Simulation summary

| compound | space group | experimental value | method | remark | theoretical Eg [eV] |
|---|---|---|---|---|---|
| SrMg8Hg3Se12 | P1 | - | HSEsol | - | 2.32 |
| cobalt arsenide sulfide (CoAsS) | Pmn2₁ | CoAsS (cobaltite, Pca21): band gap 0.75 eV (298 K) | r2SCAN | - | 0.09 |
| LaCCl | C2/m | - | r2SCAN+rVV10 | - | 0.00 |
| spinel CdDy₂S₄ | - | band gap 2.5 eV (spinel) | HSE06 | 4f levels left out | 2.03 |
| Bi24V2O41 | P222 | - | PBE0 | - | 3.62 |
| CaCo3O(PO4)3 | P21/m | - | r2SCANh | - | 1.72 |
| Mn₂ZnS₄ | I4₁/amd | - | HSE06 | - | 0.00 |
| RuSi₁₅C₁₆ | I-43m | - | HSE06 | - | 1.63 |
| SnPt₇Pd₈F₄₈ | R-3 | - | r2SCAN0 | - | 4.64 |
| VMg₄O₅ | I4/m | - | HSE06 | - | 3.25 |
| Nb₁₀Si₆N | P-31m | - | r2SCAN | - | 0.00 |
| Ir2BeGa | Fm-3m | - | MS2 | - | 0.00 |
| B₁₆PoSe₁₅ | Cm | - | HSE06 | - | 2.64 |
| Tl₃Ho₅ | I4/mcm | - | r2SCAN | 4f levels left out | 0.00 |
| KNb3O8 | Cmcm | band gap 3.7 eV (powder) | DD-r2SCANH with spin-orbit coupling | - | 5.28 |
| Y₄Ba₃O₉ | R3 | band gap 5.59 eV (powder, diffuse reflectance) | HSE06 | - | 5.18 |